DFT results

* LuB3O6 (P2_1): PBE ρ 5.81 g/cc, energy of cohesion 6.81 eV/atom
* Eu3BiN (Pm-3m): r2SCAN+rVV10 formation energy from the elements -1.21 eV/atom
* PuNi3-type Fe3Gd: PBE volume 15.4 Å^3/atom [experiment: volume = 15.70 Å³/atom (diffraction)]
* Fe2CsO4 (P1): HSE06 calculated lowest direct bandgap 1.88 eV, ρ 3.73 g/cc
* WMnLiF6 (P-42_1m): r2SCAN+U formation energy from the elements -2.78 eV/atom
* MnSb2 (Pnnm): LDA net spin moment 0.33 Bohr magnetons per atom
* Ni3Ca2Li3N3 (P-62m): r2SCAN volume 14.6 Å^3/atom
* Ir3YSi2 (Imma): r2SCAN volume 16.0 Å^3/atom
* Bi5Se2S3I5 (Cm): r2SCAN+D4 volume 35.2 Å^3/atom
* InTa5 (P4/mmm): PBE shear elastic modulus 63 GPa, modulus of elasticity 168 GPa
* TiTh2ZnP2N8 (C2): PBEsol, on the structure from r2SCAN, of the electrons alone PBEsol refractive index 2.975, PBEsol birefringence 0.201
* Os2NaP2 (I4/mmm), compare: mixture: RPBE RPBE equilibrium volume 16.59 Å^3/atom, formation energy computed using the RPBE functional -0.305 eV/atom
* Be4YKN4 (P4/mcc): HSE06 calculated energy band gap 3.38 eV
* CrCoLiF6 (Cmmm): r2SCAN+U volume 10.9 Å^3/atom
* Os2KO6 (P4/mmm): r2SCAN ρ 7.18 g/cc, formation energy ΔE_cp relative to the most competing phases 94 meV atom⁻¹, energy of cohesion 5.03 eV/atom, electronic density of states at the Fermi level N(E_F) 0.38 per eV per atom
* LiMnGeF7 (Pnn2): r2SCAN+rVV10 ρ 4.00 g/cc, formation energy ΔE_cp relative to the most competing phases 36 meV atom⁻¹, energy of cohesion 4.42 eV/atom